Formula; Space group; System; Theory; Remark; Result; measured
Cs6OTe2; P-3m1; -; PET-OMat-S (machine-learned potential); without LO-TO splitting; highest phonon wavenumber at q = 0 (without LO–TO splitting) 199 cm⁻¹; -
Cu3Au-type TiIr3; -; biaxially strained by +2% in the (001) plane; SevenNet-0 (machine-learned potential); without LO-TO splitting; highest phonon wavenumber at q = 0 (without LO–TO splitting) 167 cm⁻¹; -
NaCuAl2O4; R-3m; (2,2) superlattice; r2SCAN; -; formation enthalpy -2.45 eV per atom; -
NbAuAl2; P4/mmm; -2% biaxial strain in the (100) plane; HSE06; -; V/N 15.7 Å³ per atom; -
SrZnNiSi2N; F222; -; LDA; -; computed bandgap energy 0.00 eV; -
Rh3AuAl4; P4/mmm; -; PBEsol; without LO-TO splitting; highest phonon wavenumber at q = 0 (without LO–TO splitting) 390 cm⁻¹; -
zinc-blende ZnS; -; biaxially strained by -3% in the (111) plane; Stillinger-Weber (force field); -; V/N 19.3 Å³ per atom; unstrained ZnS (F-43m): volume = 19.78 Å³/atom (diffraction)
MnP-type NiSi; Pnma; +2% biaxial strain in the (100) plane; rSCAN; -; computed bandgap energy 0.00 eV; unstrained NiSi (Pnma): band gap = 0 eV (a metal, no gap)